ordered HgS0.5Se0.5 (R-3m) by PBE => V/N 23.2 A^3/atom
TaWRu3Co3 (P4mm) by PET-MAD-S 1.6 (machine-learned potential) => V/N 13.0 A^3/atom
L11 PtCo (R-3m) by PBE => V/N 13.6 A^3/atom; vs expt.: PtCo (P4/mmm): volume 13.34 Å³/atom (diffraction)
BaCa4Si3 (P4/mmm) by PBE => V/N 30.2 A^3/atom
LaAgOS (P3m1), -0.8% biaxial strain in the (0001) plane by PET-OMat-S (machine-learned potential) => V/N 22.0 A^3/atom; vs expt.: unstrained LaAgOS (P4/nmm): volume 18.53 Å³/atom (diffraction)
Hf2ZrRuN4 (Pmmm), (001)-plane biaxial strain: -0.8% by PET-MAD-S 1.6 (machine-learned potential) => V/N 11.2 A^3/atom
CdZn2O3 (Imm2), +2% biaxial strain in the (001) plane by PBEsol => V/N 13.2 A^3/atom
Ba2BiTaO6 (I4/m) by PBE => V/N 16.2 A^3/atom
FeTe2 (P-3m1) by LDA => V/N 22.3 A^3/atom; vs expt.: FeTe2 (Pnnm): volume 21.44 Å³/atom (diffraction)
KNaLi2Se2 (P4mm), -1% biaxial strain in the (001) plane by PET-OMat-S (machine-learned potential) => V/N 22.9 A^3/atom
Cs2AuInI6 (P4/mmm) by PBEsol => V/N 39.9 A^3/atom
ThB6 (Pm-3m), (001)-plane biaxial strain: -0.8% by PBEsol => V/N 9.6 A^3/atom; vs expt.: unstrained ThB6 (Pm-3m): volume 9.80 Å³/atom (diffraction)
PbSi3C4 (Pmm2) by PBEsol => V/N 11.9 A^3/atom
CdHgZr2S6 (R32) by PBEsol => V/N 22.1 A^3/atom
In4S3Te3 (Immm), at 2 GPa by PBE+D3(BJ) => V/N 24.8 A^3/atom
Na6Cl5Br (Cmmm), (010)-plane biaxial strain: -1.5% by PBE => V/N 23.2 A^3/atom
TaPtS4 (P2/m), at p = 3 GPa by LDA => V/N 17.5 A^3/atom
MgTe (P63mc), ε_[11-20] = +1%, uniaxial by PET-OMat-S (machine-learned potential) => V/N 34.6 A^3/atom
FeNiB (Ima2), +3.6% biaxial strain in the (001) plane by PBE => V/N 9.4 A^3/atom
Au (Im-3m) by r2SCAN+rVV10 => V/N 17.5 A^3/atom; vs expt.: Au (Fm-3m): volume 16.96 Å³/atom (diffraction)
TiO2(B) by MACE-MPA-0 (machine-learned potential) => V/N 12.3 A^3/atom; vs expt.: TiO2 (P42/mnm): volume 10.41 Å³/atom (diffraction)
Ca5ZnO6 (P-6m2) by rigid-ion Morse (force field) => V/N 16.0 A^3/atom
ordered Hg0.5Zn0.5Se (P3m1), at p = 1.5 GPa by PBE => V/N 26.3 A^3/atom
CSi3 (P-4m2), at p = 9 GPa by GFN1-xTB (tight binding) => V/N 15.1 A^3/atom
TiOsP (P-62m), (10-10)-plane biaxial strain: -2% by r2SCAN => V/N 13.5 A^3/atom
CO2 (Pna21) by PBE => V/N 7.8 A^3/atom; vs expt.: CO2 (Pa-3): volume 14.82 Å³/atom (150 K, diffraction)
ordered Ni3Ga0.5Al0.5 (P4/mmm) by PET-OMat-S (machine-learned potential) => V/N 11.3 A^3/atom
BN (F-43m) by AM05 => V/N 5.9 A^3/atom; vs expt.: volume 5.91 Å³/atom (diffraction)
AlBN2 (R3m), -1% biaxial strain in the (0001) plane by PBEsol => V/N 8.1 A^3/atom
anti-rutile Ti2N by MACE-MPA-0 (machine-learned potential) => V/N 12.3 A^3/atom; vs expt.: volume 12.37 Å³/atom (diffraction)
cubic perovskite SrCrO3 (Pm-3m) by PBEsol => V/N 10.8 A^3/atom
CdHgZn6S8 (P3m1) by Stillinger-Weber (force field) => V/N 21.0 A^3/atom